Calculated properties

* Li2PbGeS4 in I-42m, [001] axis strained uniaxially by -2.4%: GGA-PBEsol volume 20 Å^3/atom
* Ba4Po3Te in Pm-3m: r²SCAN volume 46 Å^3/atom
* trirutile-type MgBi2O6: DFT-LDA volume 13 Å^3/atom
* GaIn3As4 in P2/m, at 1.5 gigapascals: HSEsol volume 21 Å^3/atom
* Al3GaN2P2 in Cmm2: N12 volume 14 Å^3/atom
* layered LiNbO2, +2% biaxial strain parallel to (10-10): GGA-PBEsol volume 10 Å^3/atom; vs experiment: unstrained LiNbO2 (P63/mmc): volume = 9.66 Å³/atom (diffraction)
* Cd2Hg2ZnSe5 in Cm, +1.5% biaxial strain parallel to (001): LC-ωPBE volume 27 Å^3/atom
* Cd3STeSe in Cm: TM volume 29 Å^3/atom
* Cs2AuH in R-3m: MS1 volume 42 Å^3/atom
* CdSc4P4S in R3m: WC volume 25 Å^3/atom
* Mn6InGaC2 in Fm-3m, [001] axis strained uniaxially by +2%: GGA-PBEsol volume 11 Å^3/atom
* SrAgSi in P63/mmc: HISS volume 25 Å^3/atom
* Sc3PtZn2 in P-3m1: r²SCAN volume 18 Å^3/atom
* Cd3Sb2 in P-3m1: GGA-PBEsol volume 26 Å^3/atom
* B2NP in P-4m2: DFT-LDA volume 8 Å^3/atom
* NiAg4Cu2 in I4/mmm: r²SCAN volume 16 Å^3/atom